Sc2SiO5 (No. 36) by HSE06 → V/N 11 Å3/atom
AlGa4As3N2 (No. 5) by HSE06 → V/N 17 Å3/atom
Pt3Ni2Co4 (No. 12) by GGA-PBEsol → V/N 12 Å3/atom
rutile HfO2 (P42/mnm), -1% biaxial strain in the (001) plane by GGA-PBEsol → V/N 12 Å3/atom [experiment: unstrained HfO2 (P21/c): volume = 11.53 Å³/atom (diffraction)]
CaSe2 (C2/c) by r²SCAN → V/N 26 Å3/atom
GaMnV (No. 107), uniaxial strain ε = +0.75% along [001] by HSE06 → V/N 12 Å3/atom
AlAgSe2 (No. 156), uniaxial strain ε = -0.75% along [1-100] by GGA-PBEsol → V/N 21 Å3/atom [experiment: unstrained AlAgSe2 (I-42d): volume = 23.83 Å³/atom (diffraction)]
HgCdTe2 (No. 25) by GGA-PBEsol → V/N 34 Å3/atom
ZnCu2SiS2Te2 (No. 5), (001) in-plane biaxial strain of -1.5% by HSE06 → V/N 22 Å3/atom
SrSWO6 (No. 143) by rMS-RPBEl → V/N 16 Å3/atom
InV2 (No. 139), uniaxial strain ε = -1.5% along [001] by GGA-PBEsol → V/N 15 Å3/atom
SrCu4As2 (R-3m) by HSE12s → V/N 17 Å3/atom [experiment: volume = 17.08 Å³/atom (diffraction)]
WC-type MoP, (0001) in-plane biaxial strain of +0.5% by r²SCAN → V/N 15 Å3/atom [experiment: unstrained MoP (P-6m2): volume = 14.35 Å³/atom (diffraction)]
Al7GaN8 (No. 65) by GGA-PBEsol → V/N 8 Å3/atom
GaCu3Hf2 (No. 166) by r2SCAN+D3(BJ)-ATM → V/N 15 Å3/atom
SrAs2O6 (No. 12) by PET-MAD-S 1.6 (machine-learned potential) → V/N 13 Å3/atom
MgK2RbCsAs2 (No. 160) by r²SCAN → V/N 43 Å3/atom
GaRh2V (No. 225) by MS-PBEl → V/N 14 Å3/atom
AlIn3N3As (No. 8) by N12 → V/N 16 Å3/atom
CrB-type VB (Cmcm), -2.4% uniaxial strain along [010] by HSE06 → V/N 9 Å3/atom [experiment: unstrained VB (Cmcm): volume = 9.43 Å³/atom (diffraction)]
In2CaTe4 (No. 87) by PET-OMAD-S (machine-learned potential) → V/N 35 Å3/atom
NbRb2SeBr4Cl (No. 107) by PET-MAD-S 1.6 (machine-learned potential) → V/N 32 Å3/atom
Li2KRbS2 (No. 99) by r²SCAN → V/N 23 Å3/atom
Pt2TaMg (No. 123) by LDA → V/N 15 Å3/atom